crystal  space group  case  theory  remark  result  measured
copper(II) metavanadate  P-1, #2  -  optB86b-vdW  -  theoretical bandgap 0.52 eV  -
hexagonal diamond elemental silicon  P6$_3$/mmc, #194  -0.75% biaxial strain parallel to (0001)  r2SCAN  -  cell volume per atom 19.9 A^3/atom  unstrained Si (Fd-3m): volume 20.02 Å³/atom (298 K, diffraction)
gallium(II) oxide  Imm2, #44  -  GFN1-xTB (tight binding)  -  cell volume per atom 16.6 A^3/atom  -
Al$_2$Ga$_2$P$_3$Sb  P3m1, #156  -  HSE06  -  stiffness matrix element C13 35.49 GPa; stiffness matrix element C33 169.0 GPa; stiffness matrix element C44 37.07 GPa; ν$_H$ 0.252; Vickers hardness predicted by an empirical model 6.975 GPa; longitudinal wave velocity of the polycrystalline aggregate 6.075 km s⁻¹  -
RhLaSi$_3$  Fmm2, #42  -  r2SCAN+rVV10  -  cell volume per atom 17.9 A^3/atom  -
Mo$_4$W$_3$Ta  Pmmm, #47  -0.75% biaxial strain parallel to (100)  rev-vdW-DF2  -  density of electronic states g(E) within roughly 0.2 eV on either side of the Fermi level 0.522 states/eV per atom  -
Ca$_5$SrSe$_6$  C2/m, #12  -  PBEsol  without LO-TO splitting  highest optical phonon frequency at Γ 243 1/cm  -
barium titanium trisulfide  C2/m, #12  constrained to the BaHfS$_3$ lattice  r2SCAN+SOC  -  theoretical bandgap 0.28 eV  unstrained BaTiS3 (hexagonal, P63cm): band gap 0.3 eV (approximate value)
Mg2Cd2STe3  Cm  -3.6% biaxial strain in the (001) plane  BEEF-vdW  -  energy relative to the unstrained structure 13.99 meV/atom; average of the two in-plane principal stresses (tension taken as positive) -1.849 GPa  -
ZrMgNa$_2$Se$_4$  P2/m, #10  (010) in-plane biaxial strain of +1%, no out-of-plane cell relaxation  HSE12  -  theoretical min. direct gap 1.766 eV  -
Cd$_2$Na$_2$RbKTe$_4$  C222, #21  -  r2SCAN  -  theoretical bandgap 1.53 eV  -
TiCa$_4$SiO$_8$  Cmmm, #65  -  MS2  doubtful  electron band mass 1.19 m_0  -
AlGa$_2$InO$_6$  R-3, #148  -  PBEsol  -  orientationally averaged effective hole mass (harmonic average) 1.883 m_0; G$_{VRH}$ 92.21 GPa; Hill-averaged Young's modulus 235.7 GPa; stiffness matrix element C11 376.4 GPa; stiffness matrix element C12 149.8 GPa  -
GaInS$_2$Se  Cm, #8  +0.75% biaxial strain parallel to (001)  MACE-MPA-0 (machine-learned potential)  -  minimum optical phonon frequency ω$_{min}$ at the Γ point (imaginary modes negative) 26.45 1/cm  -
potassium bismuth disulfide  P-3m1, #164  -  rMS-RPBEl  -  cell volume per atom 28.8 A^3/atom  KBiS2 (R-3m): volume 27.18 Å³/atom (293 K, diffraction)
InGaAl2N4  I-42m  +2.4% biaxial strain in the (001) plane, other dimensions held  HSE03  -  theoretical bandgap 2.63 eV  -